We ran rVV10 on C₂H₈N₄O₃ [P2₁/c, no. 14] (at 1.5 GPa) and found that its calculated band gap is 5.0 eV.

When Y2Pt [Pnma] is calculated with TPSS, the calculated band gap is 0.0 eV.

In the lab, unstrained InNb3 (Pm-3n) shows a band gap of 0 eV (a metal, no gap). We ran DFT-HSE06 on β-W-type InNb₃ (+2% biaxial strain in the (001) plane) and found that its calculated band gap is 0.0 eV.

We ran r2SCAN+rVV10 on B₄CrV [Pmma, no. 51] and found that its calculated band gap is 0.0 eV.